DFT results

Task: estimate the r²SCAN result for Al5GaPAs5 in No. 146.
Answer: calculated largest eigenvalue gap in the neighborhood of the Fermi level 1.907 eV and calculated occupied-unoccupied gap 1.907 eV

Task: estimate the MS-B86bl result for neutral F_i in KH3Cu2P2O8F2 in No. 12 (36-atom cell).
Answer: calculated largest eigenvalue gap in the neighborhood of the Fermi level 2.623 eV and calculated occupied-unoccupied gap 0.000 eV

Task: estimate the HSE result for K2TeBr4I2 in C2/m.
Answer: calculated largest eigenvalue gap in the neighborhood of the Fermi level 2.451 eV and calculated occupied-unoccupied gap 2.451 eV

Task: estimate the HSE result for neutral As_Sb (site 3 of 4) in Ga4InAsSb4 in No. 8 (30-atom cell).
Answer: calculated largest eigenvalue gap in the neighborhood of the Fermi level 0.361 eV and calculated occupied-unoccupied gap 0.361 eV

Task: estimate the GGA-PBEsol result for Cr_Ga in rock-salt GaN (1 in 27).
Answer: calculated largest eigenvalue gap in the neighborhood of the Fermi level 0.277 eV and calculated occupied-unoccupied gap 0.277 eV
As measured, undoped GaN (phase not stated) has a band gap of 3.4 eV (direct, approximate).

Task: estimate the GGA-PBEsol result for Mg substituting for Sc in CsScS2 in R-3m (1 in 7).
Answer: calculated largest eigenvalue gap in the neighborhood of the Fermi level 1.624 eV and calculated occupied-unoccupied gap 0.000 eV

Q: What does HSE give for ScGaN2 in C2/m?
A: The calculated largest eigenvalue gap in the neighborhood of the Fermi level is 2.365 eV and the calculated occupied-unoccupied gap is 2.365 eV.

Task: estimate the revM06 result for neutral Vac_Al in AlGaIn2P4 in No. 7 (32-atom cell) (remark: doubtful: a missing or small moment may come from starting with too little spin, or none).
Answer: calculated largest eigenvalue gap in the neighborhood of the Fermi level 1.253 eV, calculated occupied-unoccupied gap 0.000 eV, total spin moment per cell 0.000 μB and highest spin moment of any atom 0.000 μB
As measured, undoped Al0.25Ga0.25In0.5P (alloy, F-43m) has a band gap of 2.25 eV (disordered alloy, at direct-indirect crossover composition).

Task: estimate the DFT-LDA result for Zn substituting for In in CaInCl3 in Cmcm (1 in 6) (remark: doubtful).
Answer: calculated largest eigenvalue gap in the neighborhood of the Fermi level 1.408 eV

Q: What does LDA+U give for Cu2BaO2 in No. 141?
A: The calculated largest eigenvalue gap in the neighborhood of the Fermi level is 1.738 eV and the calculated occupied-unoccupied gap is 1.738 eV.

Q: What does HSE give for Ga substituting for Ge in wurtzite-stannite Cu2HgGeS4 in Pmn21 (1 in 4) (remark: doubtful: the k-mesh, or the interpolation on it, may be too coarse)?
A: The calculated largest eigenvalue gap in the neighborhood of the Fermi level is 1.266 eV.
When undoped Cu2HgGeS4 (high-temperature orthorhombic, Pmn21) is measured, the band gap is 1.6 eV.

Task: estimate the HSE result for neutral Se_Mo (site 1 of 3) in Mo3WS4Se4 in No. 25 (24-atom cell).
Answer: calculated largest eigenvalue gap in the neighborhood of the Fermi level 0.489 eV and calculated occupied-unoccupied gap 0.266 eV

Task: estimate the HSE result for Hf_Cu in hexagonal β-CuCNS (1 in 8).
Answer: calculated largest eigenvalue gap in the neighborhood of the Fermi level 1.577 eV, calculated occupied-unoccupied gap 1.108 eV and total spin moment per cell 3 μB
When undoped CuCNS (P63mc) is measured, the band gap is 3.6 eV.

Task: estimate the GW (G₀W₀@r2SCAN) result for Se_O in α-PbO2-type GeO2 (1 in 16).
Answer: calculated largest eigenvalue gap in the neighborhood of the Fermi level 2.259 eV and calculated occupied-unoccupied gap 2.259 eV
When undoped GeO2 (rutile, P42/mnm) is measured, the band gap is 4.68 eV.

Q: What does r²SCAN give for N substituting for S (site 3 of 5) in Rb4In2S5 in P-1 (5% N)?
A: The calculated largest eigenvalue gap in the neighborhood of the Fermi level is 1.422 eV and the calculated occupied-unoccupied gap is 1.422 eV.

Q: What does HSE give for Sc_Sn in SnGa2CdAs4 in No. 121 (1 in 5)?
A: The calculated largest eigenvalue gap in the neighborhood of the Fermi level is 0.818 eV and the calculated occupied-unoccupied gap is 0.000 eV.